ZrCaSb (001) (P4/nmm, #129)
functional: DFT (r2SCAN)
work function: 2.29 eV

Ga7Mg16Ag8SbTe32 (I-42m, #121)
functional: HSEsol
volume: 31.8 Å³ per atom

1T-NiLi2O2
functional: r2SCAN+U (on a learned potential's structures, which DFT didn't relax again where its forces were small, with any size correction from that potential's own relaxations)
remark: here with no correction for the supercell's size
migration barrier for O by vacancies along the easiest path: 1.73 eV

ZnBa3O4 (Pnma, #62)
functional: r2SCAN+rVV10
bulk modulus: 76 GPa

YMg4Pd (Pmma), interstitial Al
functional: DFT (r2SCAN)
remark: with one Pd atom pushed out of its site
voltage for one added Al atom: -0.19 V
volume that one added Al atom takes up: 19.2 Å³

SnZn2S4 (I-42m, #121)
functional: DFT (r2SCAN)
density: 3.97 g/cm³
energy above competing phases: 42 meV/atom
cohesive energy: 3.30 eV/atom

GaAsO4 (C2221)
functional: hybrid DFT (HSE06)
calculated least direct gap: 5.50 eV
calculated band gap with spin-orbit coupling: 5.50 eV
density: 3.64 g/cm³
energy above competing phases: -83 meV/atom
measured: GaAsO4 (hexagonal, P3121): density 4.2 g/cm³ (calculated from X-ray cell)

BiLaOS2 (P4/nmm, #129)
functional: hybrid DFT (HSE06)
calculated least direct gap: 1.25 eV
calculated band gap with spin-orbit coupling: 0.68 eV
measured: band gap 1.1 eV (layered BiS2-type, ceramic, 300 K, ultraviolet photoemission), band gap 1.0 eV (tetragonal layered, CeOBiS2 type, powder, diffuse reflectance)

Sc2TiO5 (Cmcm), (023) surface
functional: DFT (r2SCAN)
surface energy: 1.05 J/m²

Ga2SiTe (113) (P-4m2, #115)
functional: r2SCAN+rVV10
surface energy: 0.85 J/m²

In3AlO6 (Ia-3)
functional: DFT (r2SCAN)
calculated band gap: 2.14 eV

ZnBaAsF (P4/nmm, #129)
functional: DFT (r2SCAN)
electronic permittivity by r2SCAN: 6.95

Cu3IrLa2 (02-21) (R-3m, #166)
functional: DFT (r2SCAN)
surface energy: 0.92 J/m²

Sr2Cr2F10·H2O (001) (Cmce, #64)
functional: r2SCAN+U
surface energy: 0.61 J/m²

Cu2Th (P6/mmm, #191)
functional: r2SCAN+rVV10
magnetic moment: 0.00 μB per atom

CuGeAsTe (112) (I2_12_12_1, #24)
functional: the study of adsorption in HSE06+D4 (starting from r2SCAN+rVV10's structures)
adsorption energy of C by HSE06+D4: 3.24 eV

Ba2TlSbO6 (Fm-3m, #225)
functional: DFT (r2SCAN)
formation energy: -2.11 eV per atom

Bi4Ag3La3 (110) (I-43d, #220)
functional: DFT (r2SCAN)
surface energy: 0.84 J/m²

SnGeS3 (P2_1/c, #14)
functional: HSE06+D3
calculated band gap: 2.09 eV
measured: band gap 2.23 eV

CsLuCdTe3 (Cmcm)
functional: r2SCAN+rVV10
mean surface energy of the equilibrium shape: 0.39 J/m²
share of the equilibrium shape on its main form of face: 30 %
flatness of the equilibrium shape: 1.54
elongation of the equilibrium shape: 1.06
sphericity of the equilibrium shape: 0.894
formation energy of a 5 nm particle: -1.122 eV per atom

TaCa6O8 (Fm-3m, #225)
functional: DFT (r2SCAN)
calculated band gap: 0.00 eV

In2ZnGeN4 (Pmn2_1, #31)
functional: hybrid DFT (HSE06)
calculated least direct gap: 1.74 eV

Sr2Pt3CuSi4 (P-4m2)
functional: DFT (r2SCAN)
volume: 18.1 Å³ per atom

GaPdNi (Pnma, #62)
functional: r2SCAN+rVV10
bulk modulus: 181 GPa

byströmite (MgSb2O6)
functional: evGW0 from r2SCAN
least direct gap by evGW0: 4.18 eV
measured: band gap 4.05 eV (powder, UV-vis diffuse reflectance)

Cu5Si (P-62m, #189)
functional: DFT (PBEsol)
volume: 11.4 Å³ per atom

VTiC2 (R-3m, #166)
functional: DFT (r2SCAN)
density: 5.39 g/cm³
energy above competing phases: 25 meV/atom
cohesive energy: 6.91 eV/atom
states at Fermi level: 0.40 per eV per atom

Al5Ag5La2 (Pmmm, #47)
functional: DFT (PBEsol)
shear modulus: 52 GPa
Young's modulus: 132 GPa

Ta2NiO6 (P4_2/mnm, #136), neutral O monovacancy (V_O)
functional: r2SCAN+U
change of the net moment by a vacancy: 0.00 μB

Y2SiS (I4_1/amd, #141), neutral S monovacancy (V_S), S-rich chemical potentials
functional: DFT (r2SCAN)
formation energy: 5.07 eV

Gd3Pd4Si4 (Immm), (107) surface
functional: r2SCAN+rVV10
work function: 4.07 eV

ScLaSi (I4/mmm, #139)
functional: DFT (PBEsol)
volume: 24.3 Å³ per atom